DFT results

spinel Cr₂CoO₄ (space group Fd-3m) | hybrid DFT (HSE06) | calculated least direct gap 3.91 eV | density 5.22 g/cm³ | energy above competing phases -87 meV/atom [measured: band gap 2.5 eV (single crystal, 10 K, optical conductivity onset from reflectivity), density 5.26 g/cm³ (spinel, X-ray density)]
hexagonal LaKF₄ (space group P-6) | hybrid DFT (HSE06) | calculated least direct gap 9.29 eV
TiSi(101) surface (space group Cmcm) | DFT (r2SCAN) | surface energy 1.61 J/m²
YHfRe4 (space group P63mc) | DFT (r2SCAN) | shear modulus 62 GPa | Young's modulus 173 GPa
Li2MgB4C4 (space group P2/c) | r²SCAN+rVV10 | formation energy -0.34 eV per atom
Nb₂PbO₆ (space group C2/c) | DFT (r2SCAN) | net magnetic moment 0.00 μB per atom
RhRu₇Ge₁₂(011) surface (space group P2₁2₁2) | learned potential, on a structure that it relaxed and DFT didn't | adsorption energy of H by a learned potential, on a structure that it relaxed and DFT didn't -0.75 eV | adsorption energy of S by a learned potential, on a structure that it relaxed and DFT didn't -1.49 eV | adsorption energy of H less that of S by a learned potential, on a structure that it relaxed and DFT didn't 0.74 eV
Cs3C14 (space group R-3) | r²SCAN+rVV10 | density 4.22 g/cm³ | energy above competing phases 50 meV/atom | cohesive energy 6.52 eV/atom | states at Fermi level 0.33 per eV per atom
Ru₄CsGe₃ (space group P4/mmm) | r²SCAN+rVV10 | volume 21.7 Å³ per atom
SrVSi2O6 (space group C2/c) | r²SCAN+U | formation energy -3.06 eV per atom
Gd2W4O15 (space group P21/c), neutral O vacancy, O-rich | DFT (r2SCAN) | formation energy 5.22 eV
Cu₁₆Ca₇LiO₃₂ (space group P1) | r²SCAN+U | formation energy -1.38 eV per atom
Pt₃Nb (space group I4/mmm) | DFT (r2SCAN) | density 18.01 g/cm³ | energy above competing phases 15 meV/atom | cohesive energy 6.58 eV/atom | states at Fermi level 0.49 per eV per atom
Cu16Ta3Nb12WO48 (space group C2) | DFT (r2SCAN) | density 5.47 g/cm³ | states at Fermi level 0.158 per eV per atom
SrSnGe (space group P3m1) | r²SCAN+rVV10 | density 5.36 g/cm³ | energy above competing phases 2 meV/atom | cohesive energy 3.76 eV/atom | states at Fermi level 0.07 per eV per atom
Zr₃Ti₃BBi₂ (space group P-62m) | DFT (r2SCAN) | density 8.03 g/cm³ | energy above competing phases -3 meV/atom | cohesive energy 5.14 eV/atom | states at Fermi level 0.24 per eV per atom